Calculated properties

MACE-MPA-0 (machine-learned potential) predicts that tetragonal Bi2CoAlO6 (P4/mmm) has a C44 of 88.68 GPa, a ν_VRH of 0.251, a polycrystalline longitudinal sound velocity of 5.339 km/s, a transverse elastic wave velocity in the polycrystal of 3.077 km/s and a θD^el of 455.6 K. PET-OMat-S (machine-learned potential) predicts that rhombohedral zinc germanium dinitride (R3m) (at a pressure of 5 GPa) has a min. optical phonon freq. at Γ (imag. as negative) of 120.1 cm⁻¹. LDA gives trigonal YInGa2O6 (P-3m1) ((0001) in-plane biaxial strain of -1.5%) a hole conductivity effective mass (directional harmonic mean) of 1.891 m_e. GGA-PBEsol predicts that rhombohedral cesium hexafluorobromate(V) (R-3) has an εs of 6.8. GGA-PBE gives orthorhombic ordered Ta0.5Nb0.5P (Pmmn) a ΔHf of -0.59 eV/atom. vdW-DF2 gives tetragonal CuPt (P4/mmm) (remark: doubtful) a DOS near EF (about ±0.2 eV) of 0.826 states/eV per atom. GGA-PBE gives orthorhombic La3NiGe6 (Cmcm) a magnetic moment per atom of 0.00 Bohr magnetons per atom. PET-OMat-S (machine-learned potential) predicts that orthorhombic WGa4 (Immm) (remark: without LO-TO splitting) has an ω_max(Γ) of 299 cm⁻¹. r²SCAN predicts that tetragonal In4PbTe3 (I4/mcm) has a ΔHf of -0.28 eV/atom. GGA-PBEsol gives tetragonal RuFe2Pd (P4/mmm) ([100] axis strained uniaxially by -0.8%) (remark: doubtful) a magnetic moment per atom of 0.00 Bohr magnetons per atom. PBE+D3(BJ) predicts that orthorhombic silicon(IV) selenide (Ibam) ([001] axis strained uniaxially by -2.4%) has a largest Se–ligand distance in the first coordination shell of 2.292 Å and a mean ε_trans of 0.345 %. rev-vdW-DF2 gives In2GaSeS3 (P3m1) (+4.5% uniaxial strain along [11-20], other dimensions held) a DOS near EF (about ±0.2 eV) of 0.412 states/eV per atom, a strain energy of 7.027 meV per atom and a tension-positive uniaxial stress of 2.158 GPa. PET-OMat-S (machine-learned potential) gives tetragonal Mo2ZrCN2 (I4/mmm) a K0 of 262 GPa. GGA-PBEsol predicts that a sheet of GeSnS2Se2 (+1.2% biaxial strain in its plane) has an electron affinity (EA) of 5.64 eV. HSE06@PBE predicts that a two-dimensional structure of SnCdS2 has a calculated energy gap of 2.52 eV. GGA-PBE predicts that Cu3In2AlO6 (C2/m) (remark: doubtful: it includes the strain energy of another functional's geometry) has a ΔHf of -1.38 eV/atom. PBE+U gives Rb2Co3HfF12 (R-3m) a ΔHf of -3.03 eV/atom. optB88-vdW predicts that rhombohedral TaSiC2 (R3m) has an average volume per atom of 12.4 Å³/atom. PET-OMat-S (machine-learned potential) gives tetragonal PtIr3Si4 (P4mm) a ΔHf of -0.52 eV/atom. HSE predicts that trigonal Ga3AlAs3Sb (P3m1) (ε_biax = +2.4% in the (10-10) plane, all other strains zero) (remark: doubtful: the step to a band edge, which was taken from another method's bands, may not hold here) has a calculated energy gap of 0.00 eV. PET-OMat-S (machine-learned potential) predicts that rhombohedral Mg2LaPt9 (R-3m) has a min. optical phonon freq. at Γ (imag. as negative) of 24.36 cm⁻¹. In experiments on unstrained AgCl (Fm-3m), the electronic permittivity is 3.97 (low temperature) and the refractive index is 2.071 (at 589.3 nm). GGA-PBE predicts that rock salt silver monochloride ((001) in-plane biaxial strain of +1%) has a min. optical phonon freq. at Γ (imag. as negative) of 79.48 cm⁻¹, an ε∞ (isotropic average) of 4.924, an isotropically averaged refractive index n(λ → ∞) of 2.219 and a birefringence (ne − no) of 0.039. PET-OMat-S (machine-learned potential) gives orthorhombic copper cobalt tin selenide (Fmm2) (+2.25% shear, axes [100] and [010]) a strain energy of 0.521 meV per atom and a σ_shear of 0.310 GPa. PET-OMAD-S (machine-learned potential) predicts that tetragonal TaVS5 (I4mm) (at a pressure of 4 GPa) has an average volume per atom of 27.9 Å³/atom.